Calculated properties

formula & space group & case & observed & theory & remark & volume [Å^3/atom] \\
\hline
cubic LaC & I4̄3m & - & - & r2SCAN+D4 & - & 29.2 \\
trigonal Mg₂STe & P3m1 & +1.5% biaxial strain in the (0001) plane & - & CAM-B3LYP & - & 28.3 \\
hexagonal Cu₃Sn & P6₃/mmc & +1% biaxial strain in the (0001) plane & unstrained Cu3Sn (Cmcm): volume = 14.28 Å³/atom (293 K, diffraction) & PBEsol & - & 14.0 \\
orthorhombic La₂Cu₂Sn & Immm & - & - & PET-OMat-S (machine-learned potential) & - & 23.9 \\
Tl2SbBi & I-42d & - & - & PBEsol & - & 38.5 \\
monoclinic Ta₅Pt & C2/m & +1.5% biaxial strain in the (100) plane & - & HSE06 & - & 17.7 \\
Hf4N4AtBr3 & Fmm2 & - & - & rVV10 & - & 22.7 \\
tetragonal LaCoSi & P4/nmm & - & - & r2SCAN & - & 20.2 \\
tetragonal AgNi₂AlO₄ & I4̄2m & +1.2% biaxial strain in the (110) plane & - & r2SCAN+rVV10 & - & 11.5 \\
InSe & Pnnm & - & - & LDA & doubtful: it relaxed to a cell whose proportions differ from the given one's by over 8% & 24.8 \\
orthorhombic RbK₃Cu₄O₄ & Imm2 & - & - & PBEsol & - & 21.6 \\
rhombohedral MoO₂ (molybdenum(IV) oxide) & R3m & - & MoO2 (P21/c): volume = 10.83 Å³/atom (diffraction) & r2SCAN+D3(BJ) & - & 11.2 \\
monoclinic CaAuLi & Cm & - & - & HISS & - & 22.7 \\
Li2CdSiSe4 & I-4 & - & - & PET-OMat-S (machine-learned potential) & - & 24.9 \\
HfPtS2Se2 & P3m1 & - & - & LDA & - & 20.5 \\
trigonal Cd₆SSe₅ & P3m1 & - & - & PBEsol & - & 27.5 \\
monoclinic SrZn₂PbTeSe₃ & Pm & - & - & vdW-DF3-opt1 & - & 28.1 \\
CsSrCO3F & P-6m2 & +0.75% biaxial strain in the (11-20) plane & - & PBEsol+D3(BJ) & - & 16.9 \\
monoclinic Y₂SnSe₄ & C2/m & - & - & HSE06 & - & 29.8 \\
rhombohedral HgZn₃S₂Te₂ & R3m & - & - & vdW-DF3-opt2 & - & 25.5 \\
rhombohedral CsKNb₂O₆ & R3m & - & - & r2SCAN+D3(BJ)-ATM & - & 14.0 \\
rhombohedral Y₂N & R3̄m & - & - & vdW-DF-cx & - & 20.5 \\
wurtzite cadmium(II) sulfide & - & - & volume = 25.12 Å³/atom (diffraction) & LDA & - & 24.1 \\
tetragonal CsCaH₂F & P4/mmm & - & - & r2SCAN & - & 19.0 \\
orthorhombic NbRh₂ & Cmmm & - & - & PBEsol & - & 14.7 \\
Zn2Pb2Bi3As & C2 & - & - & HSE06 & - & 33.6 \\
hexagonal Zn₃SiAl & P6₃mc & - & - & r2SCAN & - & 14.9 \\
rhombohedral AgGeP & R3m & - & - & HSE06 & - & 22.4 \\
hexagonal SrTe (strontium monotelluride) & P6₃/mmc & -2.4% uniaxial strain along [11-20] & - & r2SCAN & - & 37.8 \\
monoclinic La₆As₂Se₃S & C2 & - & - & HSEsol & - & 27.3 \\
monoclinic Mg₆IrRh₂Cu₃ & C2/m & - & - & PET-OMAD-S (machine-learned potential) & - & 14.7 \\
1T-niobium(IV) selenide & - & +0.75% uniaxial strain along [1-100] & unstrained NbSe2 (P-6m2): volume = 22.24 Å³/atom (diffraction) & HSE06+D3(BJ) & - & 20.0 \\